Simulation summary

Compound, Space group, System, Theory, Remark, Result, experiment
Ga6AlP3As4, Cm, "Ti substituting for Ga (site 3 of 6), 1 in 18", HISS, doubtful, calculated widest gap near the Fermi level 2.089 eV; calculated gap between filled and empty levels 2.089 eV, -
Cd2PbSTe2, "P3m1, #156", "neutral V_S center, 24 atoms/cell", HSE, -, calculated widest gap near the Fermi level 0.737 eV; calculated gap between filled and empty levels 0.737 eV, -
Zn5MgS5Se, "R3m, #160", "neutral Zn_Se center, 48 atoms/cell", HSE, "doubtful: the run may have ended in a false, metastable or unconverged electronic or spin state", calculated widest gap near the Fermi level 2.186 eV; calculated gap between filled and empty levels 0.204 eV, -
Sr4IrO6, R-3c, -, N12, -, calculated widest gap near the Fermi level 2.246 eV; calculated gap between filled and empty levels 0.000 eV, -
wurtzite gallium(III) phosphide, -, -, GW (G₀W₀@r²SCAN), -, calculated widest gap near the Fermi level 2.196 eV; calculated gap between filled and empty levels 2.196 eV, "GaP (P63mc): band gap = 2.19 eV (nanostructure, film, 10 K, photoluminescence excitation)"
CuYS2, "P2_12_12_1, #19", "N_S center (site 1 of 2), 1 out of 16", HSE, "doubtful: the run may have ended in a false, metastable or unconverged electronic or spin state", calculated widest gap near the Fermi level 1.741 eV; calculated gap between filled and empty levels 0.000 eV; net spin moment of the cell 1 μB; largest spin moment on one atom 0.165 μB, -
LuSi2TaO8, "I-4m2, #119", "neutral V_Si center (site 2 of 2), 36 atoms/cell", DD-r²SCANH+SOC, -, calculated widest gap near the Fermi level 4.883 eV; calculated gap between filled and empty levels 4.883 eV, -
GdCsS2, "R-3m, #166", "neutral V_Gd center, 28 atoms/cell", HISS, -, calculated widest gap near the Fermi level 2.608 eV; calculated gap between filled and empty levels 0.316 eV; net spin moment of the cell 39 μB; largest spin moment on one atom 7.018 μB, -